First-principles data

When a freestanding sheet of tetragonal LaOBiS2 (2 ML) is calculated with DFT-LDA, the calculated direct gap Eg,dir is 0.582 eV. Experiment gives LaOBiS2 (P4/nmm) an optical gap of 1.0 eV (from a Tauc plot that assumes a direct transition, at an unstated temperature, by diffuse reflectance, on a powder).
When a (11-20)-oriented surface of CoAl [P-6m2] (d_slab = 4.1 Å) is calculated with MACE-MPA-0 (machine-learned potential), the E_surf is 2.02 J m⁻².